First-principles data

Crystal, Symmetry, System, Theory, Remark, Result, experiment
BaZnBO3F, P-6, +1% biaxial strain in the (11-20) plane, rev-vdW-DF2, -, calculated minimum direct energy gap 4.103 eV, -
α-Bi2O5Se, -, -, r2SCAN+D3(BJ)-ATM, -, calculated minimum direct energy gap 3.422 eV, -
BaO6S2, R3, same cell size and shape as CaS2O6, HSE06+D3(BJ), -, calculated minimum direct energy gap 7.594 eV, -
B3PAsSb, Cm, +1.6% uniaxial strain along [100], DD-RSH-CAM, -, calculated minimum direct energy gap 1.532 eV, -
AgScSe2, R3m, +1.5% [0001] uniaxial strain, HSE06, -, calculated minimum direct energy gap 2.272 eV, -
In4GaAs4Sb, I-4m2, -0.75% biaxial strain in the (001) plane, HSE06, -, calculated minimum direct energy gap 0.231 eV; total energy per atom referenced to zero strain 0.855 meV per atom; half-trace of the in-plane stress tensor (compression negative) -0.643 GPa, -
CaMg3Se4, Cm, -2.4% [010] uniaxial strain, vdW-DF3-opt1, -, calculated minimum direct energy gap 2.532 eV, -
CaCu2Se2, P-3m1, -, HISS+SOC, -, calculated minimum direct energy gap 2.271 eV; direction-averaged hole mass m_h (harmonic mean) 0.355 m0, -
epsilon-InSe, P-6m2, +2.4% uniaxial strain along [0001], HSE06+D3, -, calculated minimum direct energy gap 1.391 eV, "unstrained InSe (P-6m2): band gap 1.31 eV (4 K, near-band-edge photoluminescence peak)"
chalcopyrite cadmium silicon phosphide, -, +3.6% [110] uniaxial strain, HSE06, -, calculated minimum direct energy gap 1.756 eV, "unstrained CdSiP2 (chalcopyrite, I-42d): smallest direct gap 2.65 eV (293 K, thermoreflectance)"
AsBaBrMg, P4/nmm, (110)-plane biaxial strain: +2%, DD-r2SCANH+SOC, -, calculated minimum direct energy gap 2.477 eV, -
MgZnTe2, I-42d, -0.5% biaxial strain in the (110) plane, HSEsol+SOC, -, calculated minimum direct energy gap 2.439 eV; total energy per atom referenced to zero strain 0.349 meV per atom; half-trace of the in-plane stress tensor (compression negative) -0.369 GPa, -
C2CuNa, P4/mmm, -0.5% [100] uniaxial strain, LDA, -, calculated minimum direct energy gap 1.085 eV, -
ScSe2Tl, P6_3/mmc, -, PBEsol, -, calculated minimum direct energy gap 1.045 eV, -
YBiSbInO6, R3, at 2 GPa, LDA, -, calculated minimum direct energy gap 2.597 eV, -
Mg3Hg2Te5, R3m, -, HSEsol, -, calculated minimum direct energy gap 1.180 eV, -
AlGaMgO4, R3m, -, LDA, -, calculated minimum direct energy gap 3.061 eV, -
CsH2N, P1, -, HSE06, -, calculated minimum direct energy gap 3.362 eV, -
MgSe4Te2Zn5, P31m, -, GLLB-SC, -, calculated minimum direct energy gap 2.352 eV, -
F6GeHg, R-3, -, PBE0, -, calculated minimum direct energy gap 5.664 eV; Hill-averaged shear modulus G_H 12.43 GPa; modulus of elasticity (Hill average) 29.90 GPa; second-order elastic constant C11 29.42 GPa; second-order elastic constant C12 0.11 GPa; second-order elastic constant C13 16.26 GPa, -
BeCdO2, Pmc21, -, M06-SX, doubtful: the cell isn't fully relaxed, calculated minimum direct energy gap 3.010 eV; energy relative to the Pmn21 phase -13.42 meV per atom, -
ordered Ge0.2Si0.8C, I-4, same cell size and shape as SnSi4C5, HLE17, -, calculated minimum direct energy gap 2.927 eV, -
PbSSeSn, R3m, +1.6% [1-100] uniaxial strain, HSE06, -, calculated minimum direct energy gap 0.466 eV, -
ordered RbKSe0.5S0.5, Pmn2_1, (010)-plane biaxial strain: +0.5%, HSE06, -, calculated minimum direct energy gap 3.051 eV, -
BiLuO3, R-3, under an applied pressure of 2 GPa, HSE06, -, calculated minimum direct energy gap 3.645 eV, -
barium aluminum niobate, Fm-3m, +3% [111] uniaxial strain, MVS, -, calculated minimum direct energy gap 3.423 eV, -
BiSeCl, P63mc, -, vdW-DF-cx, -, calculated minimum direct energy gap 1.249 eV, -
BrI2InSn, Cm, -, B1WC, -, calculated minimum direct energy gap 2.049 eV, -
BiS3Sc, R3c, -, revPBE0, -, calculated minimum direct energy gap 3.198 eV, -
lithium niobite (LiNbO2), -, (11-20)-plane biaxial strain: +1.6%, r2SCANh, -, calculated minimum direct energy gap 2.223 eV, -
Hf2N2Se, P-3m1, -, r2SCAN, -, calculated minimum direct energy gap 2.190 eV, -
zinc-blende cadmium sulfide, F-43m, shear strain of +6.75% between the [001] and [110] directions, SCAN+rVV10, -, calculated minimum direct energy gap 1.298 eV, "unstrained CdS (cubic, F-43m): band gap 2.5 eV (298 K)"